Calculated properties

orthorhombic Fe₂O₃ in Cmc2₁, #36 by HSE06 -> atomic volume 15.9 Å^3/atom; vs expt.: Fe2O3 (R-3c): volume 10.09 Å³/atom (diffraction)
tetragonal Cs₃Cd₂Tl₁₀ in I4mm, #107 by r²SCAN -> mass density 8.20 g cm⁻³, decomposition energy ΔE_d (compound minus competing phases) 26 meV atom⁻¹, cohesion energy 1.78 eV/atom, N(E_F) 0.55 per eV per atom
monoclinic Na₂Ti₅O₈N₂ in Cm, #8 by HSE06 -> theoretical minimum direct band gap 3.55 eV
KMnPdBr5 in P21/m by r²SCAN+U+rVV10 -> formation energy -1.08 eV/atom